Simulation summary

* PON (phosphorus oxynitride) in #88: r²SCAN volume 15.9 Å³/atom
* ScSe2S in #63: r2SCAN+rVV10 volume 20.1 Å³/atom
* In4Ga in #87: r2SCAN+rVV10 volume 24.2 Å³/atom
* LiGa3SnP4 in P3m1: r2SCAN+rVV10 volume 21.2 Å³/atom
* Mg30NiCrO32 in P4/mmm: r2SCAN+U volume 9.3 Å³/atom
* In4GaN5 in P21: r2SCAN+rVV10 volume 14.5 Å³/atom
* LiMnFeSiN4 in #82: r²SCAN volume 10.3 Å³/atom
* Tl2GeTe3 in #62: HSEsol volume 31.5 Å³/atom
* Bi2In3O8 in #12: r²SCAN volume 14.6 Å³/atom
* ScTiH4 in #123: r2SCAN+rVV10 volume 8.0 Å³/atom
* SiC (silicon carbide) in #164: r²SCAN volume 10.5 Å³/atom; vs expt.: SiC (27-layer polytype, R3m): volume 10.34 Å³/atom (diffraction)
* Sc2ZrTiN4 in #166: r²SCAN volume 11.0 Å³/atom